According to DFT (LDA), rhodochrosite (manganese(II) carbonate) has a largest local spin magnetic moment μ_spin of 4.504 Bohr magnetons. Experimentally, it has an ordered moment of 5 μB (calcite, for Mn). At the HSE12s level, Rb2MoF6 (P-3m1) (lattice fixed to that of Cs2MoF6) (remark: doubtful: the cells may be in different spin or electronic states, so their differences needn't come from the stated change) shows a largest local spin magnetic moment μ_spin of 1.763 Bohr magnetons. According to rVV10, C10H24N2NiO6 (C2) (at p = 4 GPa) has a largest local spin magnetic moment μ_spin of 1.586 Bohr magnetons. According to MVS, C4H8CuN2O4 (P21/c) (at 4 GPa) has a largest local spin magnetic moment μ_spin of 0.610 Bohr magnetons. According to TM, beta-O (R-3m) (-1% biaxial strain in the (0001) plane) has a largest local spin magnetic moment μ_spin of 0.801 Bohr magnetons. According to PBEsol+SOC, Rb3RuH6 (Fm-3m) (at p = 3 GPa) has a largest local spin magnetic moment μ_spin of 0.863 Bohr magnetons and a largest single-atom μ_orb (magnitude) of 0.257 Bohr magnetons. According to r2SCAN+D3(BJ), C14H10Cl4FeO2S7 (P-1) (at p = 4 GPa) has a largest local spin magnetic moment μ_spin of 3.829 Bohr magnetons. According to r2SCAN0, LiCrTe2 (P-3m1) has a largest local spin magnetic moment μ_spin of 3.451 Bohr magnetons. In the lab, it shows an ordered moment of 2.36 μB (for Cr, 4 K, neutron powder diffraction). At the hybrid DFT (HSE06) level, TiMoS2Te2 (P-6m2) (lattice fixed to that of ZrMoS2Te2) shows a largest local spin magnetic moment μ_spin of 0.037 Bohr magnetons. At the DFT (PBEsol) level, KNiRhCl6 (P312) shows a largest local spin magnetic moment μ_spin of 1.413 Bohr magnetons. According to r2SCAN+rVV10, La4Ga3FeO12 (P-1) has a largest local spin magnetic moment μ_spin of 4.022 Bohr magnetons. According to WC, Co4Si (I4/m) (parallel spin alignment) has a largest local spin magnetic moment μ_spin of 1.077 Bohr magnetons.